DFT results

Formula & Space group & Case & Functional & Volume [Å³ per atom] & experiment \\
\hline
NiFe & R-3m & +1.5% biaxial strain in the (0001) plane & EAM (force field) & 10.8 & unstrained NiFe (P4/mmm): volume 11.49 Å³/atom (diffraction) \\
PbSnC2 & P3m1 & - & PBEsol & 17.1 & - \\
Ca3NCl3 & Pm-3m & at 1 GPa & PET-MAD-S 1.6+D3(BJ) (machine-learned potential) & 21.5 & - \\
MnVCS & P3m1 & +1.2% biaxial strain in the (0001) plane & PBEsol & 10.7 & - \\
PtNi2Sn & Fm-3m & - & PBE & 14.3 & - \\
GeSiO4 & P6_3 & -1% biaxial strain in the (0001) plane & MACE-MPA-0 (machine-learned potential) & 16.9 & - \\
SnSi2O6 & C2 & -0.75% biaxial strain in the (001) plane & PBEsol & 13.9 & - \\
NaBiO2 & P4mm & - & PET-MAD-S 1.6+D3(BJ) (machine-learned potential) & 15.3 & NaBiO2 (C2/c): volume 15.60 Å³/atom (diffraction) \\